TiV₃O₈ (space group P2/m), P_O center (site 3 of 4), 12.5% P doping / PBE / lattice constant a 4.735 Å / lattice constant b 2.857 Å / lattice constant c 10.58 Å / mean distance from the doped site to its 3 nearest neighbours 2.273 Å / change in volume per atom 14.80 %
B₂NP (space group P3m1), Si_P center, sublattice concentration 1/9 / PBEsol / lattice constant a 2.863 Å / lattice constant c 4.891 Å / mean distance from the doped site to its 4 nearest neighbours 1.927 Å / change in volume per atom -0.143 %
Pt₃Al (space group P4/mbm) / PBEsol / lattice constant a 5.445 Å / lattice constant c 7.853 Å [experimental value: a = 5.465, c = 7.804 Å (GaPt3 type, powder XRD with LaB6 standard)]
Ta6SnPb (space group Pm-3) / PBEsol / lattice constant a 5.287 Å
demicheleite-(I) (BiSI) (space group Pnma), Te substituting for I, 1 in 8 / r2SCAN+D3(BJ) / lattice constant a 8.600 Å / lattice constant b 4.186 Å / lattice constant c 10.30 Å / mean distance from the doped site to its 2 nearest neighbours 3.118 Å / change in volume per atom -0.703 %
TiMoAl10 (space group P312), Hg substituting for Al (site 4 of 5), 1 in 30 / PBEsol / lattice constant a 4.963 Å / lattice constant c 8.888 Å / mean distance from the doped site to its 12 nearest neighbours 2.866 Å / change in volume per atom 1.333 %
tetragonal LiInO₂, Mg_Li center, 25% Mg doping / PBEsol / lattice constant a 4.440 Å / lattice constant c 9.032 Å / mean distance from the doped site to its 4 nearest neighbours 2.135 Å / change in volume per atom 2.020 %
ordered Mg₀.₃₇₅Zn₀.₆₂₅O (space group Imm2) / PBE / lattice constant a 6.589 Å / lattice constant b 7.908 Å / lattice constant c 7.900 Å
Ru₅Rh₂ (space group C2/m) / r2SCAN / lattice constant a 8.878 Å / lattice constant b 2.676 Å / lattice constant c 8.049 Å
ordered W₀.₇₅Mo₀.₂₅Si₂ (space group Pmmm), Ge_Si center (next to 5 Si and 5 W), sublattice concentration 1/16 / PBE / lattice constant a 3.236 Å / lattice constant b 6.467 Å / lattice constant c 7.893 Å / mean distance from the doped site to its 10 nearest neighbours 2.664 Å / change in volume per atom 0.795 %
Ga3AlSb4 (space group P3m1) / r2SCAN / lattice constant a 4.334 Å / lattice constant c 14.28 Å
orthorhombic PtSi (space group Pnma) / PBEsol / lattice constant a 5.572 Å / lattice constant b 3.609 Å / lattice constant c 5.922 Å / density 12.45 g/cm³ / mean distance to the nearest neighbour 2.422 Å / mean distance from Si to its 8 nearest neighbours 2.603 Å [experimental value: a = 5.93 Å (oP8, on the paper's own axes), density = 12.394 g/cm³ (MnP type, X-ray density)]
Ag / PBE / lattice constant a 4.147 Å / density 10.05 g/cm³ / mean distance to the nearest neighbour 2.932 Å / shortest distance between two atoms 2.932 Å [experimental value: a = 4.085 Å, density = 10490 kg/m³, or 10.49 g/cm³ (>99% pure)]
GeSi₂N₄ (space group Pm) / PBE / lattice constant a 7.803 Å / lattice constant b 2.985 Å / lattice constant c 7.813 Å
RuNiAl2 (space group P4/mmm) / PBE / lattice constant a 3.003 Å / lattice constant c 5.721 Å
GeSSe, 2D form / PBE / lattice constant a 3.532 Å / lattice constant b 6.130 Å / mean distance to the nearest neighbour 2.488 Å / height between the outermost atoms 3.094 Å / mean distance from S to its 3 nearest neighbours 2.456 Å
SnSSe (space group P3m1), Sb substituting for Se, under -1.2% of biaxial strain in the (0001) plane, 1 in 9 / PBE+D3(BJ) / lattice constant a 3.710 Å / lattice constant c 5.975 Å / mean distance from the doped site to its 3 nearest neighbours 2.918 Å / change in volume per atom 0.318 %
Sn₂SbCl (space group R-3m) / PBE / lattice constant a 4.486 Å / lattice constant c 21.26 Å
In₃P₂As (space group I-4m2) / PBEsol / lattice constant a 4.202 Å / lattice constant c 17.78 Å / density 5.091 g/cm³ / mean distance to the nearest neighbour 2.562 Å / shortest distance between two atoms 2.552 Å
MgSnSb₂ (space group R3m), Bi_Sn center, sublattice concentration 1/7 / r2SCAN / lattice constant a 4.665 Å / lattice constant c 22.38 Å / mean distance from the doped site to its 4 nearest neighbours 3.043 Å / change in volume per atom 0.977 %
Be₃Zn₃S₄Se₂ (space group Cm) / PBE / lattice constant a 6.448 Å / lattice constant b 11.17 Å / lattice constant c 6.453 Å / density 3.860 g/cm³ / mean distance to the nearest neighbour 2.190 Å / β of the conventional cell 109.4 °
Cu₂GaAlO₄ (space group P-3m1), Si_Ga center, sublattice concentration 1/4 / PBEsol / lattice constant a 2.891 Å / lattice constant c 11.45 Å / mean distance from the doped site to its 6 nearest neighbours 1.825 Å / change in volume per atom -0.765 %
ordered Cs₀.₅Rb₀.₅O (space group Pmmn) / r2SCAN / lattice constant a 4.263 Å / lattice constant b 6.244 Å / lattice constant c 21.89 Å / density 4.281 g/cm³ / mean distance to the nearest neighbour 2.201 Å / mean distance from Cs to its 6 nearest neighbours 2.986 Å
Ga2AsBi (space group P-4m2) / PBE / lattice constant a 4.310 Å / lattice constant c 6.121 Å